hybrid DFT (HSE06) gives AlAsSSe₃ (space group P1, No. 1) (+1.6% uniaxial deformation along [010], cell otherwise fixed) a calculated smallest valence-to-conduction band gap at the same k-point of 2.148 eV, an energy difference ΔE with respect to the unstrained lattice of 0.670 meV per atom and a longitudinal stress in uniaxial tension (+) or compression (−) of 0.485 GPa.

hybrid DFT (HSE06) predicts that K2NiF4-type barium orthostannate (+3% [110]/[001] shear strain) has a calculated smallest valence-to-conduction band gap at the same k-point of 4.782 eV, an energy difference ΔE with respect to the unstrained lattice of 2.138 meV per atom and a τ of 1.396 GPa.

HSE12s gives CaC2 (space group P42/mnm) a calculated smallest valence-to-conduction band gap at the same k-point of 3.576 eV.

DFT (r2SCAN) predicts that Na2Zn2AsP (space group P-4m2) has a calculated smallest valence-to-conduction band gap at the same k-point of 0.721 eV.

DFT-LDA gives chalcopyrite AGSe (+3.38% [001]/[110] shear strain) a calculated smallest valence-to-conduction band gap at the same k-point of 0.147 eV. Experiment gives unstrained AgGaSe2 (I-42d) a band gap of 1.79 eV.

hybrid DFT (HSE06) predicts that the lead tin zinc telluride Pb₃SnZnTe₅ (space group R3m, No. 160) (remark: doubtful: the gap is so narrow that the bands may be crossed or inverted) has a calculated smallest valence-to-conduction band gap at the same k-point of 0.654 eV.

MGGAC gives Ga₈P₇As (space group Fmm2, No. 42) a calculated smallest valence-to-conduction band gap at the same k-point of 2.220 eV.

HSE12 gives the lead cadmium selenide PbCd₄Se₅ (space group Imm2, No. 44) (-1.5% [001] uniaxial strain) a calculated smallest valence-to-conduction band gap at the same k-point of 2.451 eV.

hybrid DFT (HSE06) gives Mg₂InSbO₆ (space group R3, No. 146) a calculated smallest valence-to-conduction band gap at the same k-point of 4.209 eV.

DFT (PBEsol) predicts that chalcopyrite magnesium silicon phosphide (space group I-42d, No. 122) (+1% [100] uniaxial strain) has a calculated smallest valence-to-conduction band gap at the same k-point of 1.100 eV. Measurements on unstrained MgSiP2 (chalcopyrite, I-42d) find a band gap of 2.03 eV.

optB88-vdW predicts that the aluminum indium bromide AlIn₃Br₁₂ (space group C2, No. 5) (under biaxial strain of +0.8% in the (100) plane) has a calculated smallest valence-to-conduction band gap at the same k-point of 2.703 eV.

HSE12+SOC gives C₃H₃FN₂O₃ (space group P2₁/m, No. 11) a calculated smallest valence-to-conduction band gap at the same k-point of 5.098 eV.

DFT (PBEsol) gives wurtzite cadmium selenide (space group P6₃mc, No. 186) (+2.25% [0001]/[11-20] shear strain) a calculated smallest valence-to-conduction band gap at the same k-point of 0.517 eV. Experimentally, unstrained CdSe (P63mc) has a band gap of 1.74 eV (300 K).

SCAN predicts that krypton (space group Fm-3m, No. 225) (under biaxial strain of +1% in the (111) plane) has a calculated smallest valence-to-conduction band gap at the same k-point of 7.987 eV. Measurements on unstrained Kr (solid, Fm-3m) find a band gap of 11.7 eV (20 K, optical absorption).

hybrid DFT (HSE06) predicts that In₃Ga₄Sb₆As (space group Cm, No. 8) has a calculated smallest valence-to-conduction band gap at the same k-point of 0.237 eV.

GW (G0W0 from HSE06) predicts that C₆H₈Al₂O₄ (space group P-1, No. 2) has a calculated smallest valence-to-conduction band gap at the same k-point of 5.943 eV.

evGW0@PBEsol gives CB₄Cl₆O (space group R3m, No. 160) a calculated smallest valence-to-conduction band gap at the same k-point of 7.345 eV.

r²SCAN0+SOC gives NaCu₃ZrSe₂S₂ (space group Cmm2, No. 35) a calculated smallest valence-to-conduction band gap at the same k-point of 3.856 eV and a median energy of optical transitions of 7.725 eV.

DFT-LDA predicts that magnesium silicide (space group Fm-3m, No. 225) (remark: doubtful: the gap is so narrow that the bands may be crossed or inverted) has a calculated smallest valence-to-conduction band gap at the same k-point of 2.004 eV. Experimentally, it has a smallest direct gap of 2.17 eV (roughly, at 77 K, by reflectivity).

hybrid DFT (HSE06) gives Ga₃N₂As (space group R3, No. 146) (at a pressure of 4.5 GPa) a calculated smallest valence-to-conduction band gap at the same k-point of 0.683 eV.

hybrid DFT (HSE06) predicts that the indium gallium tungsten oxide InGaWO₆ (space group P-31c, No. 163) (-1% [0001] uniaxial strain) has a calculated smallest valence-to-conduction band gap at the same k-point of 4.282 eV, an energy difference ΔE with respect to the unstrained lattice of 0.672 meV per atom and a longitudinal stress in uniaxial tension (+) or compression (−) of -1.656 GPa.

HSE06+D3 gives TiSHCl (space group R3m, No. 160) (+1.6% equibiaxial strain in (0001), other strain components zero) a calculated smallest valence-to-conduction band gap at the same k-point of 2.227 eV, a hole effective mass (harmonic mean over directions) of 0.979 m_0, an energy difference ΔE with respect to the unstrained lattice of 4.957 meV per atom and an average in-plane normal stress (+ tensile, − compressive) of 3.718 GPa.

evGW0@PBEsol predicts that C₂F₃N (space group P2₁/c, No. 14) (at a pressure of 1.5 GPa) has a calculated smallest valence-to-conduction band gap at the same k-point of 12.14 eV.

HSE06+D3(BJ) gives GeAsSe (space group Pnna, No. 52) (+1.5% [100] uniaxial strain) a calculated smallest valence-to-conduction band gap at the same k-point of 2.413 eV.